Simulation summary

In2Ca3Ge in #65 by GGA-PBEsol (remark: doubtful) -> mean density of states in a window of roughly ±0.2 eV centred on E_F 0.284 states/eV per atom
MnRh in Pm-3m, +2.4% biaxial strain in the (110) plane, other dimensions held by HSE -> mean density of states in a window of roughly ±0.2 eV centred on E_F 0.379 states/eV per atom, spin polarisation near the Fermi level -20.05 %, largest local spin magnetic moment μ_spin 4.358 Bohr magnetons, strain-induced change in total energy 17.60 meV/atom, ⟨σ_∥⟩ (tension positive) 7.349 GPa [measured: unstrained MnRh (tetragonal CuAu (L1_0) type, P4/mmm): ordered moment = 2.3 μB (for Mn, 77 K, neutron diffraction)]
CuNi2PdSc4 in #166 by vdW-DF-C09 -> mean density of states in a window of roughly ±0.2 eV centred on E_F 0.655 states/eV per atom
SnGaSb in #164 by OFR2 -> mean density of states in a window of roughly ±0.2 eV centred on E_F 0.025 states/eV per atom
Ta5Si in #166 by LDA+SOC -> mean density of states in a window of roughly ±0.2 eV centred on E_F 0.866 states/eV per atom
VTaGe2Si2 in #12 by AM05 -> mean density of states in a window of roughly ±0.2 eV centred on E_F 0.349 states/eV per atom
GaMn3 in #225 by HISS -> mean density of states in a window of roughly ±0.2 eV centred on E_F 0.270 states/eV per atom, spin polarisation near the Fermi level -7.65 %, largest local spin magnetic moment μ_spin 4.605 Bohr magnetons [measured: GaMn3 (I4/mmm): ordered moment = 3 μB (powder, for Mn, neutron diffraction)]
L12 Pd3Cr in #221 by GGA-PBEsol (remark: not the ground state) -> mean density of states in a window of roughly ±0.2 eV centred on E_F 1.314 states/eV per atom, average band velocity magnitude at E_F 2.595 10⁵ m/s, spin polarisation near the Fermi level 58.09 %, largest local spin magnetic moment μ_spin 2.694 Bohr magnetons
Ta2BP in P63/mmc by OFR2 -> mean density of states in a window of roughly ±0.2 eV centred on E_F 0.217 states/eV per atom
Sn4Cr in #229, keeping the CrAl4 lattice by PBEsol+SOC -> mean density of states in a window of roughly ±0.2 eV centred on E_F 0.558 states/eV per atom, largest local spin magnetic moment μ_spin 1.404 Bohr magnetons, magnitude of the largest atomic orbital magnetic moment 0.008 Bohr magnetons
Sn2Hf in #63 by TM -> mean density of states in a window of roughly ±0.2 eV centred on E_F 0.361 states/eV per atom
RhIrW2 in #25 by DFT-LDA -> mean density of states in a window of roughly ±0.2 eV centred on E_F 0.654 states/eV per atom, average band velocity magnitude at E_F 5.573 10⁵ m/s
PdIr2Zr in #123, keeping the ZrIr2Ni lattice by HSE12s -> mean density of states in a window of roughly ±0.2 eV centred on E_F 0.402 states/eV per atom, average band velocity magnitude at E_F 6.730 10⁵ m/s
Al3NiPtZnZr3 in #174 by DFT-LDA (remark: doubtful: the average over energy may be far from the value at the Fermi level itself, and can even change the other way) -> mean density of states in a window of roughly ±0.2 eV centred on E_F 0.433 states/eV per atom
CoRuF6 in R-3, at 3 GPa by r²SCAN (remark: doubtful: the run may have ended in a false, metastable or unconverged electronic or spin state) -> mean density of states in a window of roughly ±0.2 eV centred on E_F 0.555 states/eV per atom, spin polarisation near the Fermi level -100 %
ZnCuTiMg in #216 by GGA-PBEsol -> mean density of states in a window of roughly ±0.2 eV centred on E_F 0.521 states/eV per atom, average band velocity magnitude at E_F 4.279 10⁵ m/s, G_H 56.36 GPa, modulus of elasticity (Hill average) 143.0 GPa, single-crystal elastic constant C11 140.9 GPa, single-crystal elastic constant C12 84.20 GPa